[r²SCAN] sodium biselenate in P21/c, No. 14: density ρ = 3.096 g/cm3, nearest-neighbor distance averaged over all atoms = 1.555 Å, unit-cell parameter a = 5.257 Å, unit-cell parameter b = 7.899 Å, unit-cell edge length c = 9.277 Å, conventional unit-cell parameter β = 111.6 deg [experiment: a = 5.295, b = 7.873 Å (diffraction structure determination, on the paper's own axes)]
[DFT-LDA] La2Ti3AuSi4 in P-4m2, No. 115: density ρ = 6.498 g/cm3, nearest-neighbor distance averaged over all atoms = 2.640 Å, unit-cell parameter a = 4.108 Å, unit-cell edge length c = 11.06 Å, average distance from the Ti site to its 4 nearest neighbors = 2.571 Å
[GGA-PBE] Sr2RuHfO6 in P4/mmm, No. 123: density ρ = 6.848 g/cm3, nearest-neighbor distance averaged over all atoms = 2.174 Å, unit-cell parameter a = 4.059 Å, unit-cell edge length c = 8.106 Å, average distance from the Ru site to its 4 nearest neighbors = 2.007 Å
[r²SCAN] TiTaNbN3 in C2/c, No. 15: density ρ = 9.727 g/cm3, nearest-neighbor distance averaged over all atoms = 2.129 Å, unit-cell parameter a = 5.356 Å, unit-cell parameter b = 9.209 Å, unit-cell edge length c = 5.322 Å, conventional unit-cell parameter β = 108.9 deg
[r²SCAN] sodium chlorostannate in Fm-3m, No. 225: density ρ = 2.651 g/cm3, nearest-neighbor distance averaged over all atoms = 2.662 Å, unit-cell parameter a = 9.815 Å, average distance from the Na site to its 12 nearest neighbors = 3.470 Å
[GGA-PBE] ordered In0.8Al0.2Sb in I-4, No. 82: density ρ = 5.177 g/cm3, nearest-neighbor distance averaged over all atoms = 2.786 Å, unit-cell parameter a = 10.35 Å, unit-cell edge length c = 6.552 Å, average distance from the Sb site to its 4 nearest neighbors = 2.838 Å
[r²SCAN] cubic niobium stannide: density ρ = 8.853 g/cm3, nearest-neighbor distance averaged over all atoms = 2.730 Å, unit-cell parameter a = 5.303 Å, average distance from the Sn site to its 12 nearest neighbors = 2.964 Å [experiment: density 8.91 g/cm³ (x-ray lattice parameters), a = 5.273 Å (diffraction)]
[GGA-PBE] Au4ZrS4 in I-42m, No. 121: density ρ = 7.985 g/cm3, nearest-neighbor distance averaged over all atoms = 2.522 Å, unit-cell parameter a = 5.983 Å, unit-cell edge length c = 11.70 Å, average distance from the Zr site to its 4 nearest neighbors = 2.506 Å